Computed values

[DFT (PBE)] Ge2SSe [Pmn21, No. 31], (010) plane strained biaxially by +1.6%: calculated band gap = 1.12 eV [experiment: unstrained Ge2SSe (alloy, Pnma): band gap 1.38 eV (polarised absorption and photoreflectance)]
[DFT (PBE)] RbCuMnS2 [I-4m2, No. 119]: volume = 22.1 Å³/atom
[PBE+D3(BJ)] HfZrSnS6 [P3m1], +2.25% biaxial strain in the (0001) plane, other dimensions held: mean distance to the nearest neighbour = 2.578 Å, shortest distance from Hf to its first shell of neighbours = 2.562 Å, longest distance from Hf to its first shell of neighbours = 2.562 Å
[DFT (PBEsol)] ZrSiO4 [Cmmm], on the lattice of TiSiO4: calculated band gap = 1.19 eV [experiment: unstrained ZrSiO4 (body-centred tetragonal, I41/amd): band gap 6.5 eV (approximate)]